Crystal & Symmetry & System & Theory & Remark & Result & experiment \\
\hline
Ag5IO6 & R-3c & on the r2SCAN structure & HISS & - & calculated band-gap energy 1.83 eV & band gap = 1.4 eV (optical) \\
AlSb & F-43m & - & SCAN & - & shear modulus of a randomly oriented polycrystal 32.7 GPa; effective isotropic Young modulus Y 82.1 GPa; orientation-averaged Poisson's ratio 0.256; C11 86.3 GPa; C12 41.0 GPa; C13 41.0 GPa & shear modulus = 31.9 GPa, Young's modulus = 83 GPa (polycrystal, 298 K), Poisson's ratio = 0.26 (polycrystal, 298 K), C11 = 89.4 GPa (cubic ZnS structure), C12 = 43.4 GPa (cubic) \\
tetragonal Gd-Ag compound GdAg2 & I4/mmm & - & PBE0 & - & formation energy per atom -0.27 eV per atom & - \\
perovskite potassium nickel trifluoride & Pm-3m & - & LAK & in its own antiferromagnetic order & magnetic moment per atom 0.00 μ_B/atom & - \\
monoclinic BeAl6O10 (beryllium hexaaluminate) & P2_1/c & - & PET-OMat (a learned potential that was trained on PBE), at its own relaxed structure and not DFT's & - & atomic volume 8.9 Å³ per atom & - \\
monoclinic AlVTe2O8 & P2_1/c & - & MS2 & - & atomic volume 13.0 Å³ per atom & volume = 13.05 Å³/atom (298 K, diffraction) \\
skutterudite cobalt triphosphide & - & - & PET-OMATPES (a learned potential that was trained on r2SCAN), at its own relaxed structure and not DFT's & - & atomic volume 14.2 Å³ per atom & volume = 14.33 Å³/atom (diffraction) \\
antifluorite beryllium carbide & - & - & r2SCAN meta-GGA & - & C33 599 GPa; C44 207 GPa; C66 207 GPa & - \\
monoclinic TaCl4 (tantalum tetrachloride) & C2/m & - & optB88-vdW & - & atomic volume 24.5 Å³ per atom & volume = 24.57 Å³/atom (diffraction) \\
A15 Cr3Ga & Pm-3n & - & BEEF-vdW & - & m_spin(Cr) 0.00 μ_B & - \\
zinc-blende ZnS & F-43m & - & r2SCAN meta-GGA & - & longitudinal wave velocity v_l 5.55 km s⁻¹; v_T 2.96 km s⁻¹; θ_Debye 361 K & longitudinal speed of sound = 5.4 km/s (from the elastic moduli and density), transverse speed of sound = 2.56 km/s (sphalerite, mean value for mineral), Debye temperature = 315 K (cubic, 300 K) \\
bismoclite (bismuth chloride oxide) & - & - & r2SCAN+D4 & - & highest zone-center phonon frequency with LO-TO splitting 541 cm⁻¹ & - \\
orthorhombic NiSO4 (nickel(II) sulfate) & Cmcm & - & r2SCAN meta-GGA & - & energy required to separate the solid into free neutral atoms 4.57 eV per atom & - \\
Ca2CuO3 & Immm & - & BLYP & - & m_spin(Cu) 0.27 μ_B & ordered moment = 0.09 μB (quasi one-dimensional corner-sharing Cu-O chain structure, single crystal, for Cu, zero-field muon spin relaxation) \\
CaC2-type lutetium dicarbide & - & - & optB88-vdW & - & lattice parameter a 3.565 Å; unit-cell edge length c 6.041 Å & a = 3.563, c = 5.964 Å (diffraction) \\
zinc-blende aluminium phosphide & F-43m & - & revTPSS & - & calculated lowest direct bandgap 3.49 eV & smallest direct gap = 3.63 eV (zincblende, at zone centre, extrapolated to 0 K) \\
orthorhombic Mo2BC (molybdenum borocarbide) & Cmcm & - & GGA-PBE & - & atomic volume 10.4 Å³ per atom & - \\
ZnAl2O4 spinel & Fd-3m & - & r2SCAN meta-GGA & - & formation energy per atom -2.91 eV per atom & formation enthalpy = -2071.1 kJ/mol (cubic, 298 K) \\
BaCuSeF & P4/nmm & - & B3LYP & - & formation energy per atom -2.29 eV per atom & - \\
cubic perovskite barium iridate & - & - & rVV10 & - & longitudinal wave velocity v_l 5.17 km s⁻¹; v_T 2.59 km s⁻¹; θ_Debye 362 K & BaIrO3 (3C): Debye temperature = 335 K (calorimetric, low-temperature specific heat) \\
cubic cadmium(II) fluoride & - & - & MS2 & - & longitudinal wave velocity v_l 4.89 km s⁻¹; v_T 2.26 km s⁻¹; θ_Debye 316 K & longitudinal speed of sound = 4.838 km/s (fluorite, 295 K, Hill average of single-crystal constants, ultrasonic pulse), transverse speed of sound = 2.274 km/s (fluorite, 295 K, Hill average of single-crystal constants, ultrasonic pulse), Debye temperature = 337 K (fluorite, from elastic constants) \\
orthorhombic lanthanum scandate & - & at the r2SCAN geometry & PBE0 & - & calculated band-gap energy 6.61 eV & band gap = 6.0 eV (onset of optical conductivity) \\
monoclinic KB3O5 (potassium triborate) & P2_1/c & - & r2SCANh & - & calculated band-gap energy 6.76 eV & - \\
Na2ZnGe2Se6 & I4/mcm & - & revPBE & - & formation energy per atom -0.61 eV per atom & - \\